Computed values

When K2Ag2Ca3Br10 in C2/m, #12 is calculated with r²SCAN, the formation energy is -1.80 eV per atom. When the (010) surface of HoSbTe in Cmcm is calculated with GGA-PBE, the work function is 5.35 eV. We ran r2SCAN+rVV10 on TlBiF8 in P21 and found that its magnetic moment is 0.00 μB per atom. When Er2Rh2Pb in Cmmm (no spin) is calculated with r²SCAN, the formation energy is -0.82 eV per atom. When the (103) surface of GaZrSe in Pnma, #62 is calculated with r2SCAN+rVV10, the work function is 4.22 eV. We ran r²SCAN on ZrTa4B10 in P-6m2, #187 and found that its magnetic moment is 0.00 μB per atom. We ran HSE06 with charge correction, and PBE+U band edges corrected to HSE06 on Mg in Al15Ga18In3N36 and found that its level above the valence edge is 0.4206 eV and its luminescence energy is 2.90 eV. When MgInAlO4 in C2/m is calculated with r2SCAN+rVV10, the formation energy is -2.74 eV per atom. We ran r²SCAN on Ac8(AsO3)7(AsO4) in P1, #1 and found that its formation energy is -2.67 eV per atom. We ran r2SCAN+rVV10 on CuScS2 in P3m1 and found that its volume is 17.9 Å³ per atom. Experiment gives it a volume of 18.40 Å³/atom (diffraction). We ran r2SCAN+rVV10 on the (10-1) surface of CsTl2F3 in P21/m and found that its surface energy is 0.23 J/m². When the (001) surface of CsCaP in P4/nmm is calculated with r2SCAN+rVV10, the ionization energy is 2.04 eV. When Al4Te3S3 in Cm is calculated with HSE, the computed least direct gap is 3.25 eV. When GaAs doped to 10^19.3 cm⁻³ with zinc, grown at 950 °C in 10^−1 bar of hydrogen with the anion chemical potential a fraction 0.45 of the way from the anion-poor to the anion-rich limit, and subsequently annealed at 550 °C is calculated with our DFT code (r2SCAN), the log10 of the holes per cm³ is 19.30, the acceptor level is 0.0222 eV, the log10 of the compensating charge per cm³ is 13.31 and the supersaturation is -0.783 eV. We ran VASP (PBE+U) on Ca in Ga30In6N36 and found that its level above the valence edge is 0.5870 eV, its log10 of the hole capture coefficient is -5.64 cm³/s, its DLTS peak temperature is 253 K and its luminescence energy is 1.49 eV. We ran r²SCAN on the (100) surface of La2MgGe2 in P4/mbm, #127 and found that its surface energy is 1.07 J/m². We ran VASP (PBE) on OV⁰ in 3C-SiC with cap Ge and side C+Sn at (−2, −2, +2)% strain and found that its zero-field splitting D is 1699 MHz, its rhombic splitting E is 573 MHz, its contact coupling a of ¹³C at C1 is 44.2 MHz and its dipolar coupling b of ¹³C at C1 is 29.4 MHz. When the Cl–Si–Si–Br surface dimer under +1.5% strain is calculated with GGA-PBE, the strain and crowding energy is 0.08 eV per dimer and the ionisation energy is 5.48 eV. We ran r²SCAN on ThRu2B2 in Fddd, #70 and found that its computed band gap is 0.00 eV. We ran a learned potential, on a structure that the potential relaxed and DFT didn't on SrPrFeSi5 in Amm2, #38 and found that its volume by a learned potential, on a structure that it relaxed and DFT didn't is 18.32 Å³ per atom, its formation energy by a learned potential, on a structure that it relaxed and DFT didn't is -0.417 eV per atom and its energy above rivals by a learned potential, on a structure that it relaxed and DFT didn't is 76 meV per atom. We ran HSE on Be7Te5Se2 in P21, #4 and found that its formation energy is -0.60 eV per atom. We ran r²SCAN on Sr3Ca3IrPt2 in P3m1 and found that its computed band gap is 0.00 eV. We ran r²SCAN on Pt13Cu2Zn5 in P2/m, #10 and found that its density is 17.22 g/cm³, its energy above competing phases is 29 meV/atom, its cohesive energy is 4.81 eV/atom and its states at Fermi level is 0.57 per eV per atom. When Ir5Ga4Sn in P4/mmm, #123 is calculated with r²SCAN, the formation energy is -0.33 eV per atom. We ran the study of doping limits (r2SCAN+rVV10, against HSE06's band edges) on KAlTe2 in C2/c, #15 and found that its n-type doping limit below the conduction-band bottom is 0.75 eV. When a 22 µm thick 3C-GaN layer doped at 2 × 10¹⁵ cm⁻³ is calculated with PBE bands corrected to HSE06 with PBE electron-phonon scattering, in energy-diffusion and device equations, the breakdown voltage is 2330 V. When Ba5Pd4As4 in I-4m2, #119 is calculated with GGA-PBEsol, the density is 6.77 g/cm³ and the states at Fermi level is 0.47 per eV per atom. We ran r²SCAN on CsK3F4 in Pm-3m, #221 and found that its volume is 21.5 Å³ per atom. When LiNbB2O6 in P21, #4 is calculated with r²SCAN, the magnetic moment is 0.00 μB per atom. When BaTh3Cu2Ge4 in R-3m, #166 is calculated with r²SCAN, the energy above competing phases is 0 meV/atom. When Mo2SeS3 in P3m1, #156 is calculated with r2SCAN+D4, the volume is 18.8 Å³ per atom. We ran r²SCAN on Lu3Y2Pt2Sn in I-42m, #121 and found that its formation energy is -0.99 eV per atom.